Q: What does DFT (PBEsol) give for BaSnO3 (space group Cmcm)?
A: The volume per atom is 14.4 Å3/atom.
As measured, BaSnO3 (Pm-3m) has a volume of 13.87 Å³/atom (diffraction).

Task: estimate the PET-OMAD-S (machine-learned potential) result for Ga4Al2BSb7 (space group R3m, rhombohedral).
Answer: G_VRH 28.42 GPa, Young's modulus (Voigt–Reuss–Hill average) 72.36 GPa, elastic modulus C11 93.36 GPa, elastic modulus C12 33.12 GPa, elastic modulus C13 29.11 GPa and elastic modulus C33 110.0 GPa

Q: What does MS-PBEl give for V6PtMg (space group Pm-3, cubic)?
A: The E_f is -0.07 eV atom⁻¹.

Q: What does r²SCAN+D3(BJ) give for In3GaSe3S (space group Cm, monoclinic) (uniaxially strained by +1.5% along [001]) (remark: without LO-TO splitting)?
A: The maximum zone-center phonon frequency (no LO-TO splitting) is 286 1/cm.

Q: What does PET-MAD-S 1.6 (machine-learned potential) give for AgIn2PSe2 (space group I-4m2, tetragonal) (biaxial ε_∥ = +1%, (001) plane)?
A: The volume per atom is 27.4 Å3/atom.

Task: estimate the MACE-MPA-0 (machine-learned potential) result for Ag3TiAl4 (space group P4/mmm) (remark: without LO-TO splitting).
Answer: maximum zone-center phonon frequency (no LO-TO splitting) 250 1/cm

Task: estimate the PET-OMat-S (machine-learned potential) result for MgCd3S2Se2 (space group R3m).
Answer: G_VRH 16.51 GPa, Young's modulus (Voigt–Reuss–Hill average) 44.49 GPa, elastic modulus C11 74.78 GPa, elastic modulus C12 37.19 GPa, elastic modulus C13 33.01 GPa and elastic modulus C33 81.56 GPa

Task: estimate the CAM-B3LYP result for hexagonal InGaO3 (biaxial ε_∥ = +0.8%, (11-20) plane).
Answer: calculated E_g 6.27 eV
In the lab, unstrained InGaO3 (β-Ga2O3 type, C2/m) shows a band gap of 3.3 eV (approximate).